compound	symmetry	system	method	result	experiment
tetragonal Ni2MnFe	P4/mmm	-	HSE06 hybrid DFT	N(E) within ~0.4 eV of E_F 0.467 states/eV per atom; spin polarization around the Fermi energy -51.74 %; largest atomic spin magnetic moment 3.711 μB	-
C3H20Cl2N2O5Pt	P-1	at 0.5 GPa	r2SCAN+D3(BJ)	V/N 9 Å^3/atom	C3H20Cl2N2O5Pt (P-1) at ambient pressure: volume 9.32 Å³/atom (150 K, diffraction)
monoclinic La4CoBi2	P21/m	-	DFT-LDA	N(E) within ~0.4 eV of E_F 0.867 states/eV per atom	-
Sc8ZrN6	R-3	at 1.5 GPa	PET-OMat-S (machine-learned potential)	V/N 14 Å^3/atom	-
hexagonal Ti4C2PSe	P-6m2	-	r2SCAN+SOC	theoretical E_g 0.0 eV	-
Fr3RbBrCl3	Amm2	-	DFT (PBEsol)	ΔE_f -1.9 eV/atom	-
tetragonal Y2Pt5Si2	P4/mmm	-	HSE06 hybrid DFT	bulk modulus K 167 GPa	-
orthorhombic TaNi2B4	Immm	-	DFT (PBEsol)	lowest optical-branch frequency at the BZ center (negative for an imaginary mode) 139.8 cm⁻¹	-
C4H6N4O3S2	P-1	-	r2SCAN+D3(BJ)	ΔE_f -0.3 eV/atom	-
tetragonal Pb2Hg3SeTe4	I4mm	-	r2SCAN meta-GGA	V/N 30 Å^3/atom	-
tetragonal ordered Ta0.5Nb0.5Au4	P4/m	-	MACE-MPA-0 (machine-learned potential)	C44 44.06 GPa; Poisson's ratio ν_H in the Hill approximation 0.399; longitudinal sound velocity v_l (polycrystalline) 3.499 km/s; polycrystalline shear wave velocity 1.433 km/s; θ_D from elastic constants 185.5 K	-
D022 NbAl3	I4/mmm	+2.25% shear strain between [100] and [001]	DFT (PBEsol)	N(E) within ~0.2 eV of E_F 0.163 states/eV per atom; average electron speed at the Fermi level 2.905 10⁵ m/s; strain-induced change in total energy 2.724 meV per atom; τ 2.477 GPa	-